Computed values

We ran DFT-PBEsol on orthorhombic ordered PtSn0.5Si0.5 [Pmn21, orthorhombic] (compare: mixture) and found that its volume V from the PBE functional revised for solids (PBEsol) is 17.00 Å³ per atom and its E_form at the PBEsol level is -0.618 eV/atom.
Experiment gives LiBeBO3 (P-1) a volume of 8.54 Å³/atom (293 K, diffraction). We ran DFT-r2SCAN on LiBeBO3 [P-6c2] and found that its atomic volume is 8.5 Å³ per atom.
When tetragonal Be2MnF6 [I-42m, tetragonal] is calculated with DFT-PBE, the ΔEf is -2.90 eV/atom.
We ran DFT-r2SCAN on tetragonal Ti4NiP [P4/mcc, tetragonal] and found that its calculated bandgap is 0.00 eV.
As measured, Cu3SbS3 (P21/c) has a formation enthalpy of -189.3 kJ/mol (powder, 298 K, EMF with solid electrolyte). We ran DFT-r2SCAN on rhombohedral Cu3SbS3 [R3c, rhombohedral] and found that its ΔEf is -0.26 eV/atom.
We ran r2SCAN+U+rVV10 on orthorhombic KMnPO4·H2O [Pmn21, orthorhombic] and found that its atomic volume is 11.3 Å³ per atom.
We ran r2SCAN+U on monoclinic NaCoZr2F11 [C2/m, monoclinic] (remark: the magnetic order is undecided) and found that its maximum atomic magnetic moment μ_max is 2.66 μB, its magnetization is 0.00 T and its energetic preference for ferromagnetism over the lowest-lying alternative ordering is 0.0 meV per magnetic atom.
When PbI2 (P-3m1) is measured, the formation enthalpy is -0.605 eV/atom (298 K). We ran DFT-r2SCAN on PbI2 [P63/mmc] and found that its ΔEf is -0.68 eV/atom.
We ran r2SCAN+rVV10 on rhombohedral NaLu2PS2 [R-3m, rhombohedral] and found that its atomic volume is 21.5 Å³ per atom.
We ran DFT-HSE06 on trigonal ThGe2O6 [P-31m, trigonal] and found that its calculated bandgap is 6.21 eV.
We ran DFT-HSE06 on orthorhombic SrLa2ON2 [Immm, orthorhombic] and found that its calculated direct band gap is 1.69 eV, its D_calc is 6.23 g cm⁻³ and its formation energy ΔEcp relative to the most competing phases is 24 meV atom⁻¹.
We ran DFT-HSE06 on tetragonal Ba2HgCdO4 [P4/mmm, tetragonal] and found that its calculated bandgap is 0.08 eV.
Experimentally, LaMg3 (Fm-3m) has a volume of 26.29 Å³/atom (diffraction). When cubic LaMg3 [Pm-3m, cubic] is calculated with DFT-r2SCAN, the atomic volume is 28.3 Å³ per atom.
Measurements on LaCrO3 (Pnma) find a formation enthalpy of -1536 kJ/mol (298.15 K, from solid-state cell emf measured at 875-1175 K). When orthorhombic LaCrO3 [Pnma, orthorhombic] is calculated with r2SCAN+U, the ΔEf is -3.20 eV/atom.
We ran DFT-HSE06 on tetragonal Na2MgGeTe4 [I-42m, tetragonal] and found that its calculated bandgap is 0.87 eV.
When CsAlF4 (P-62m) is measured, the volume is 16.12 Å³/atom (diffraction). We ran DFT-r2SCAN on tetragonal CsAlF4 [P4/mmm, tetragonal] and found that its atomic volume is 15.0 Å³ per atom.
When trigonal CuI [P-3m1, trigonal] is calculated with vdW-DF-cx, the net magnetic moment μ is 0.00 μB per atom.
When orthorhombic LiAgZn2F6 [Immm, orthorhombic] is calculated with DFT-r2SCAN, the ΔEf is -2.39 eV/atom.
We ran r2SCAN+rVV10 with independent particles and HSE06's gap, at long wavelengths on CsLu6SbS11 [Pm] (gap: HSE06, wavelength: 589, thickness: 500) and found that its index of refraction n(λ → ∞) at the independent-particle level is 2.49 and its Δn(ω→0) in the IPA is 0.097.
When tetragonal CsFeVSe4 [I-4, tetragonal] is calculated with DFT-r2SCAN, the atomic volume is 30.5 Å³ per atom.
We ran DFT-r2SCAN on tetragonal Ti2Ga3 [P4/m, tetragonal] and found that its D_calc is 6.54 g cm⁻³, its formation energy ΔEcp relative to the most competing phases is -6 meV atom⁻¹, its cohesive energy per atom is 4.08 eV/atom and its Fermi-level density of states is 0.52 per eV per atom.
We ran DFT-r2SCAN on Th2PtSi3 [P6/mmm] and found that its ΔEf is -1.01 eV/atom.
When monoclinic KPt2As2 [P21/m, monoclinic] is calculated with DFT-r2SCAN, the net magnetic moment μ is 0.00 μB per atom.
We ran DFT-PBE on YZnGe [P-62m] and found that its ΔEf is -0.59 eV/atom.
When monoclinic SrOsOF4 [C2/c, monoclinic] is calculated with DFT-r2SCAN, the D_calc is 5.51 g cm⁻³, the formation energy ΔEcp relative to the most competing phases is 75 meV atom⁻¹ and the cohesive energy per atom is 4.98 eV/atom.
When monoclinic Zr4PtSi4 [C2/m, monoclinic] is calculated with DFT-r2SCAN, the net magnetic moment μ is 0.00 μB per atom.
We ran DFT-r2SCAN on hexagonal DyRhP [P-6m2, hexagonal] (remark: 4f moments left out) and found that its net magnetic moment μ is 0.00 μB per atom.
We ran r2SCAN+U fit to orders on CrVO3F [Amm2] and found that its magnon band width W_mag (fit to spin configurations) is 228 meV, its Weiss constant from a fit to ordered spin states is 148 K and its spin-wave stiffness constant from a fit to the energies of magnetic configurations is 116 meV Å².
When SrAu2Br8 [C2/m] is calculated with rev-vdW-DF2, the net magnetic moment μ is 0.00 μB per atom.
Experimentally, Na6Sn2S7 (C2/c) has a volume of 24.72 Å³/atom (diffraction). We ran DFT-r2SCAN on monoclinic Na6Sn2S7 [C2/c, monoclinic] and found that its atomic volume is 24.7 Å³ per atom.
When tetragonal SrCo2H6 [P4/mmm, tetragonal] is calculated with DFT-r2SCAN, the D_calc is 4.28 g cm⁻³, the formation energy ΔEcp relative to the most competing phases is 191 meV atom⁻¹, the cohesive energy per atom is 2.90 eV/atom and the Fermi-level density of states is 0.09 per eV per atom.
We ran DFT (LDA) on hexagonal Pr5Pt3Au [P63/mcm, hexagonal] (compare: mixture) (remark: 4f levels left out) and found that its LDA equilibrium volume is 24.48 Å³ per atom and its formation energy in the local density approximation is -0.749 eV/atom.